Computed values

formula; symmetry; case; functional; remark; result; measured
Sr₂HfSnO₆; I4/m, #87; (100) surface, slab thickness = 5.7 Å; r2SCAN; -; E_surf 1.25 J/m²; -
IrAlF₆; R3̄, #148; neutral V_{Al} defect, 32 atoms/cell; r2SCAN; -; calculated highest occupied to lowest unoccupied eigenvalue gap 0.408 eV; -
VWN2; P3m1; neutral W vacancy (site 1 of 3), 48-atom cell, from the pure elements; mBEEF; doubtful: it includes the strain energy of another functional's geometry; formation energy E_f 0.74 eV; -
Be₄B; P4/nmm, #129; -; r2SCAN+D3(BJ); -; V/N 7.7 A^3/atom; volume = 8.00 Å³/atom (diffraction)